Computed values

Formula & Space group & Case & Functional & Result & expt. \\
\hline
WMn4B2 & Cmmm & - & r2SCAN & shear modulus G 131 GPa; elastic modulus (E) 316 GPa & - \\
Al1 Cu5 Si1 & P2$_1$/m & - & r2SCAN & formation energy -0.1 eV atom⁻¹ & - \\
rutile SnO2 & P42/mnm & (110) surface & r2SCAN & IP 7.7 eV & SnO2 (rutile, P42/mnm): ionisation energy 8.5 eV \\
As1 Fr1 K2 & P6$_3$cm & (0001) face & r2SCAN & E$_{surf}$ 0.1 J/m2 & - \\
Al1 Mo3 N5 & Cmc2$_1$ & - & r2SCAN & maximum on-site magnetic moment 0.75 Bohr magnetons; spontaneous magnetization 0.00 T; lowest energy among non-FM spin configurations, referenced to FM -52 meV per magnetic atom & - \\
C1 Sn1 & P$\bar{3}$m1 & - & r²SCAN+rVV10 & total magnetic moment per atom 0.0 μ_B/atom & - \\
Cu3 P1 & I$\bar{4}$ & - & r²SCAN+rVV10 & volume 12 Å3/atom & Cu3 P1 (P63cm): volume 12.61 Å³/atom (diffraction) \\
Ga1 Ni2 Ta3 & C2/m & - & r2SCAN & mass per unit volume 13.89 g/cc; formation energy with respect to competing phases 12 meV per atom; cohesive energy (E$_{coh}$) 6.32 eV atom⁻¹; density of states at the Fermi level 0.80 per eV per atom & - \\